DFT results

According to SevenNet-0 (machine-learned potential), zincblende SiGe (F-43m, no. 216) (remark: without LO-TO splitting) has a highest Γ-point phonon frequency of 331 cm^-1. Experimentally, Si0.5Ge0.5 (diamond-type random alloy, Fd-3m) has a highest zone-centre phonon of 490 cm⁻¹ (film, 300 K, Raman scattering). According to SevenNet-0 (machine-learned potential), SrZnSn2O6 (P4/mmm, no. 123) (remark: without LO-TO splitting) has a highest Γ-point phonon frequency of 775 cm^-1. At the SevenNet-0 (machine-learned potential) level, B2NP (R3m, no. 160) (+2% biaxial strain in the (0001) plane) (remark: without LO-TO splitting) shows a highest Γ-point phonon frequency of 912 cm^-1. According to WC, rutile magnesium fluoride (-4.5% uniaxial strain along [100], other dimensions held) (remark: without LO-TO splitting) has a highest Γ-point phonon frequency of 529 cm^-1. Experimentally, unstrained MgF2 (P42/mnm) has a highest zone-centre phonon of 515 cm⁻¹ (polarized Raman scattering at room temperature). At the PBEsol level, MgO (magnesium oxide) (P42/mnm, no. 136) (remark: without LO-TO splitting) shows a highest Γ-point phonon frequency of 608 cm^-1. When MgO (rocksalt, Fm-3m) is measured, the highest zone-centre phonon is 396.5 cm⁻¹ (single crystal, 295 K, infrared reflectance). At the PET-OMat-S (machine-learned potential) level, alpha-germanium telluride (R3m, no. 160) (remark: without LO-TO splitting) shows a highest Γ-point phonon frequency of 147 cm^-1. In experiments on GeTe (R3m), the highest zone-centre phonon is 127 cm⁻¹ (rhombohedral ferroelectric, Raman scattering). According to MACE-MPA-0 (machine-learned potential), Mn2Co4GaSi (R-3m) (remark: without LO-TO splitting) has a highest Γ-point phonon frequency of 324 cm^-1. According to MACE-MPA-0 (machine-learned potential), Sr2SBr2 (Ibam) (remark: without LO-TO splitting) has a highest Γ-point phonon frequency of 275 cm^-1. According to SevenNet-0 (machine-learned potential), Nb3TiO8 (C222, no. 21) (remark: doubtful: it relaxed to a cell whose proportions differ from the given one's by over 8%; without LO-TO splitting) has a highest Γ-point phonon frequency of 605 cm^-1. At the PBE level, KIn2CP (P4mm) (remark: without LO-TO splitting) shows a highest Γ-point phonon frequency of 362 cm^-1. According to r2SCAN, LiBaAs (P-6m2) (-2.4% biaxial strain in the (0001) plane) (remark: without LO-TO splitting) has a highest Γ-point phonon frequency of 360 cm^-1. According to PET-MAD-S 1.6 (machine-learned potential), rutile germanium dioxide (at 9 GPa) (remark: without LO-TO splitting) has a highest Γ-point phonon frequency of 888 cm^-1. As measured, GeO2 (rutile, P42/mnm) at ambient pressure has a highest zone-centre phonon of 870 cm⁻¹ (single crystal, nonpolarized backscattering Raman). At the PBEsol level, ScInN2 (P3m1) (-3% biaxial strain in the (0001) plane, other dimensions held) (remark: without LO-TO splitting) shows a highest Γ-point phonon frequency of 611 cm^-1. According to PBEsol, Si2N2O (disilicon dinitride oxide) (Cmc21, no. 36) (-2.4% biaxial strain in the (010) plane) (remark: without LO-TO splitting) has a highest Γ-point phonon frequency of 1087 cm^-1. According to PBE, MgZnO2 (R-3m, no. 166) (on the lattice of MgMnO2) (remark: without LO-TO splitting) has a highest Γ-point phonon frequency of 488 cm^-1. According to MACE-MPA-0 (machine-learned potential), MnFe2Pt3Ni6 (Pmm2) (remark: without LO-TO splitting) has a highest Γ-point phonon frequency of 256 cm^-1. At the PBE level, SnSi4C5 (R3m, no. 160) (at 3 GPa) (remark: without LO-TO splitting) shows a highest Γ-point phonon frequency of 923 cm^-1. According to PBE, In4NP2Sb (P-4m2, no. 115) (remark: without LO-TO splitting) has a highest Γ-point phonon frequency of 359 cm^-1. According to PBE, WAl (P-6m2, no. 187) (remark: without LO-TO splitting) has a highest Γ-point phonon frequency of 365 cm^-1. At the PBE level, YRu2Si2 (I4/mmm, no. 139) (remark: without LO-TO splitting) shows a highest Γ-point phonon frequency of 389 cm^-1. At the PBE level, gamma-potassium nitrate (+3% uniaxial strain along [1-100]) (remark: without LO-TO splitting) shows a highest Γ-point phonon frequency of 1343 cm^-1. According to PET-OMat-S (machine-learned potential), a freestanding sheet of GeSe (germanium selenide) (-2% biaxial strain in its plane) (remark: doubtful: it relaxed to a cell whose proportions differ from the given one's by over 8%; without LO-TO splitting) has a highest Γ-point phonon frequency of 227 cm^-1. At the PBEsol level, pyrochlore Hg2Nb2O7 (-0.5% biaxial strain in the (001) plane) (remark: without LO-TO splitting) shows a highest Γ-point phonon frequency of 868 cm^-1. At the PBEsol level, hcp magnesium (P63/mmc, no. 194) (remark: without LO-TO splitting) shows a highest Γ-point phonon frequency of 259 cm^-1. In experiments on Mg (P63/mmc), the highest zone-centre phonon is 7.23 THz (hcp, 290 K, Γ3+ mode, from force-constant fit to measured phonon data). At the PET-OMAD-S (machine-learned potential) level, WMoRu6 (P-6m2, no. 187) (remark: without LO-TO splitting) shows a highest Γ-point phonon frequency of 254 cm^-1. At the GFN1-xTB (tight binding) level, wurtzite gallium nitride (remark: without LO-TO splitting) shows a highest Γ-point phonon frequency of 461 cm^-1. Experimentally, it has a highest zone-centre phonon of 692 cm⁻¹ (300 K, inelastic x-ray scattering). At the MACE-MPA-0 (machine-learned potential) level, FeRe2CSn (P4/mmm) (remark: not the ground state; without LO-TO splitting) shows a highest Γ-point phonon frequency of 486 cm^-1. At the MACE-MPA-0 (machine-learned potential) level, CrMoN2 (P-3m1, no. 164) (remark: without LO-TO splitting) shows a highest Γ-point phonon frequency of 593 cm^-1. According to r²SCAN+rVV10, 1T-tantalum diselenide (remark: without LO-TO splitting) has a highest Γ-point phonon frequency of 267 cm^-1. At the rev-vdW-DF2 level, h-BN (P63/mmc) (-0.8% uniaxial strain along [0001]) (remark: without LO-TO splitting) shows a highest Γ-point phonon frequency of 1346 cm^-1. Experimentally, unstrained BN (hexagonal, AA' stacking, P63/mmc) has a highest zone-centre phonon of 1366 cm⁻¹ (Raman spectroscopy). At the PET-OMat-S (machine-learned potential) level, Ga4Al4N7As (Cm, no. 8) (remark: without LO-TO splitting) shows a highest Γ-point phonon frequency of 774 cm^-1. At the PBE level, ZrSnS4 (Cmmm, no. 65) (remark: without LO-TO splitting) shows a highest Γ-point phonon frequency of 365 cm^-1.